Computed values

## TaScN2F2 in #115
DFT-PBE results
calculated band gap: 2.5 eV

## Sn2GeSiO8 in #35
HSE03 results
calculated band gap: 2.7 eV

## AgNa2KO2 in #107
GW (G0W0@PBE) results
calculated band gap: 3.5 eV

## Nb3TaN4 in #25
GW (G0W0@PBE) results
calculated band gap: 0.7 eV

## CaTi2SnO6 in Fm-3m
SCAN results
calculated band gap: 1.8 eV

## SnSO5 in #62, lattice fixed to that of TiSO5
PBE0 results
calculated band gap: 3.3 eV

## BiNbLi2O6 in #146
PW91 results
calculated band gap: 1.6 eV

## Ge3Sn in #115, +2% (100) biaxial strain, out-of-plane dimension fixed
DFT-PBE results
calculated band gap: 0.0 eV

## W4S7Se in #6, ε = +1% along [010], all other strain components zero
PBE0@PBE results
calculated band gap: 2.0 eV

## AlGa2Sb3 in #44, +1% [100] uniaxial strain
r2SCAN+D3(BJ) results
calculated band gap: 0.5 eV

## CoVSi in #216, biaxially strained by +2% in the (001) plane
DFT-r2SCAN results
calculated band gap: 0.7 eV

## SiGe in #156
GW (G0W0@PBE) results
calculated band gap: 0.8 eV
observed: Si0.5Ge0.5 (alloy, amorphous): optical gap = 1.45 eV (film, hydrogenated a-Si,Ge:H, about 50 at.% Ge, glow discharge, Tauc plot)

## hexagonal Co3N
r2SCAN+rVV10 results
calculated band gap: 0.0 eV

## Ga4InP2Sb3 in #160, biaxially strained by +1.5% in the (0001) plane
DFT-PBEsol results
calculated band gap: 0.0 eV

## ZrSrTe6, nanosheet, under an in-plane biaxial strain of +0.75%
AM05 results
calculated band gap: 0.0 eV

## Si2GeO6 in #21, biaxially strained by -1% in the (001) plane
DFT (LDA) results
calculated band gap: 4.6 eV

## LaYAl2O6 in I-42m, at 4 GPa
DFT (LDA) results
calculated band gap: 3.5 eV

## FeNbSb in #216, +6.75% [001]/[110] shear strain
GW (G0W0@PBE) results
calculated band gap: 0.3 eV
observed: unstrained FeNbSb (F-43m): band gap = 0.51 eV (at an unstated temperature, from high-temperature transport measurements)

## Si2CGe in R3m, +3% uniaxial strain along [0001]
r2SCAN+rVV10 results
calculated band gap: 0.0 eV

## GeSi5N8 in #6, -2.4% (010) biaxial strain, out-of-plane dimension fixed
HSE06@PBE results
calculated band gap: 5.6 eV

## HfZrSr2O6 in #225
HSE06@PBE results
calculated band gap: 5.4 eV

## PtTe2 in Fd-3m
HSE03 results
calculated band gap: 0.0 eV
observed: PtTe2 (layered 1T, P-3m1): band gap = 0.5 eV (monolayer, scanning tunneling spectroscopy)

## In2O2ClBr in #25, +2.25% [100]/[001] shear strain
PBE0@PBE results
calculated band gap: 3.9 eV

## AuKSeO6 in #149, P = 12 GPa
DFT-HSE06 results
calculated band gap: 2.8 eV